| formula | space group | system | theory | remark | result | measured |
|---|---|---|---|---|---|---|
| Ba<sub>4</sub>Mg<sub>2</sub>PtAuSn<sub>4</sub> | Imm2 | - | r2SCAN | without LO-TO splitting | highest Γ-point phonon frequency 274 cm-1 | - |
| beta-GaTe | - | - | r²SCAN+D3(BJ) | - | atomic volume 30 Å3/atom | GaTe (C2/m): volume 29.94 Å³/atom (diffraction) |
| C<sub>3</sub>ClN | P2<sub>1</sub>/m | - | r²SCAN+D3(BJ) | without LO-TO splitting | highest Γ-point phonon frequency 2319 cm-1 | - |
| CdHg<sub>2</sub>Mn<sub>2</sub>O<sub>5</sub> | R3m | on the lattice of CdHg2Zn2O5 | r2SCAN | - | magnetic moment 0.9 μB per atom | - |
| CaGd<sub>2</sub>InS | P4/mmm | - | SevenNet-0 (machine-learned potential) | not the ground state | ΔE<sub>f</sub> -0.9 eV atom⁻¹ | - |
| Y<sub>2</sub>Pt<sub>3</sub>PdGa<sub>2</sub> | P3m1 | - | PET-OMAD-S (machine-learned potential) | - | incompressibility 127 GPa | - |
| Sc<sub>2</sub>Ni<sub>2</sub>Si | Immm | -2.25% biaxial strain in the (001) plane | MS1 | - | calculated band-gap energy 0.0 eV | - |
| Ag2VPO6 | C2/m | at 6 GPa | PBEsol | - | atomic volume 11 Å3/atom | Ag2VPO6 (C2/m) at ambient pressure: volume 12.33 Å³/atom (diffraction) |
| ordered Cd<sub>0.25</sub>Hg<sub>0.75</sub>F<sub>2</sub> | Pm | - | r²SCAN+SOC | - | calculated band-gap energy 1.5 eV | - |
| IrSnTe<sub>4</sub> | C2/m | - | LDA | - | lowest q = 0 optical phonon frequency ν<sub>opt</sub> (minus sign if imaginary) 58.90 cm-1 | - |
| SnGe | P-6m2 | -3% uniaxial strain along [0001], other dimensions held | HSE06 | - | calculated band-gap energy 0.0 eV | - |
| Pd<sub>3</sub>Cu<sub>2</sub>In | P-6m2 | - | HSE03 | - | D(E) averaged from about 0.2 eV below to about 0.2 eV above E<sub>F</sub> 0.707 states/eV per atom | - |
| V<sub>2</sub>Zn<sub>3</sub> | P-1 | - | PBEsol | - | atomic volume 13 Å3/atom | - |
| Cd<sub>3</sub>Be<sub>2</sub>S<sub>4</sub>Te | R3m | - | TM | - | m<sub>e</sub>* 0.20 m0 | - |
| Al<sub>4</sub>GaP<sub>3</sub>Se<sub>3</sub> | Pmm2 | - | PBEsol | without LO-TO splitting | highest Γ-point phonon frequency 452 cm-1 | - |
| Cr<sub>2</sub>Ni<sub>5</sub>Pt | I4/mmm | - | r2SCAN | - | calculated band-gap energy 0.0 eV | - |